Simulation summary

Formula & Symmetry & Case & Theory & Average volume per atom [Å3/atom] & observed \\
\hline
YHg2Ga2 & I4/mmm & - & DFT-PBEsol & 21.4 & - \\
δ-MoN & P6$_{3}$mc & 5 GPa & DFT-PBEsol & 9.7 & MoN (P63mc) at ambient pressure: volume = 10.01 Å³/atom (diffraction) \\
InPd$_{6}$V & P4/mmm & - & MACE-MPA-0 (machine-learned potential) & 15.7 & - \\
CdCsH$_{3}$ & Pm$\bar{3}$m & - & SevenNet-0 (machine-learned potential) & 16.3 & - \\
C$_{8}$H$_{10}$N$_{2}$ & P2$_{1}$/c & - & rVV10 & 8.6 & volume = 9.35 Å³/atom (295 K, diffraction) \\
Mg$_{6}$Ca$_{3}$Sb$_{2}$NAs$_{3}$ & P31m & - & DFT-r2SCAN & 24.1 & - \\
Mg$_{3}$Zr$_{2}$Hf & I4/mmm & - & PET-OMAD-S (machine-learned potential) & 20.9 & - \\
ZrLa$_{2}$CaO$_{6}$ & R$\bar{3}$ & - & DFT-PBEsol & 14.7 & - \\